DFT results

We ran r²SCAN on intermetallic BaIrInSn (R3m, no. 160) and found that its shear modulus μ is 26.1 GPa, its elastic modulus is 68.6 GPa, its Poisson's ratio (μ) is 0.32, its density is 8.24 g/cc, its incompressibility K is 57.9 GPa and its universal anisotropy factor A_U is 0.36. When the calcium iron iridium oxide Ca₂FeIrO₆ (P2₁/c, no. 14) is calculated with r2SCAN+U, the shear modulus μ is 79.7 GPa, the elastic modulus is 208 GPa, the Poisson's ratio (μ) is 0.30, the density is 6.20 g/cc, the incompressibility K is 176 GPa and the universal anisotropy factor A_U is 0.17. We ran r2SCAN+rVV10 on RuOBr₂ (Immm, no. 71) and found that its shear modulus μ is 32.8 GPa, its elastic modulus is 81.0 GPa, its Poisson's ratio (μ) is 0.23, its density is 5.57 g/cc, its incompressibility K is 29.5 GPa and its universal anisotropy factor A_U is 8.2. When intermetallic Hf₃Ir₂In₃ (P6̄2m, no. 189) is calculated with r²SCAN, the shear modulus μ is 64.7 GPa, the elastic modulus is 169 GPa, the Poisson's ratio (μ) is 0.30, the density is 13.3 g/cc, the incompressibility K is 143 GPa and the universal anisotropy factor A_U is 0.39. We ran r²SCAN on Eu₃(BO₃)₂ (C2/c, no. 15) and found that its shear modulus μ is 34.5 GPa, its elastic modulus is 91.4 GPa, its Poisson's ratio (μ) is 0.32, its density is 6.43 g/cc, its incompressibility K is 75.1 GPa and its universal anisotropy factor A_U is 0.96. In experiments on Eu3(BO3)2 (rhombohedral, R-3c), the density is 6.31 g/cm³ (single crystal). When orthorhombic bismuth metasilicate (Cmc2₁, no. 36) is calculated with r²SCAN, the shear modulus μ is 51.3 GPa, the elastic modulus is 125 GPa, the Poisson's ratio (μ) is 0.22, the density is 7.82 g/cc, the incompressibility K is 74.4 GPa and the universal anisotropy factor A_U is 0.30. In the lab, Bi2SiO5 (monoclinic ferroelectric, Cc) shows a bulk modulus of 69 GPa (300 K, high-pressure synchrotron powder XRD). We ran r²SCAN on Gd3Cu3Sb4 (I-43d) and found that its shear modulus μ is 53.7 GPa, its elastic modulus is 132 GPa, its Poisson's ratio (μ) is 0.23, its density is 8.59 g/cc, its incompressibility K is 80.4 GPa and its universal anisotropy factor A_U is 0.00. When germanium diiodide (GeI₂) (P6₃mc, no. 186) is calculated with r2SCAN+rVV10, the shear modulus μ is 10.2 GPa, the elastic modulus is 25.8 GPa, the Poisson's ratio (μ) is 0.26, the density is 5.08 g/cc, the incompressibility K is 17.2 GPa and the universal anisotropy factor A_U is 1.1. We ran r²SCAN on the barium strontium hafnium oxide BaSrHfO₄ (I4mm, no. 107) and found that its shear modulus μ is 60.5 GPa, its elastic modulus is 156 GPa, its Poisson's ratio (μ) is 0.29, its density is 6.94 g/cc, its incompressibility K is 125 GPa and its universal anisotropy factor A_U is 0.75. When Ba4AgIn3 (P4/mmm) is calculated with r²SCAN, the shear modulus μ is 14.2 GPa, the elastic modulus is 35.4 GPa, the Poisson's ratio (μ) is 0.25, the density is 5.52 g/cc, the incompressibility K is 23.1 GPa and the universal anisotropy factor A_U is 0.61. When ScTaS4 (C2/m) is calculated with r2SCAN+rVV10, the shear modulus μ is 27.4 GPa, the elastic modulus is 66.4 GPa, the Poisson's ratio (μ) is 0.21, the density is 4.62 g/cc, the incompressibility K is 30.4 GPa and the universal anisotropy factor A_U is 4.7. When intermetallic Ni₅CuZn₃ (P6̄2m, no. 189) is calculated with r²SCAN, the shear modulus μ is 56.3 GPa, the elastic modulus is 152 GPa, the Poisson's ratio (μ) is 0.35, the density is 8.94 g/cc, the incompressibility K is 174 GPa and the universal anisotropy factor A_U is 0.79.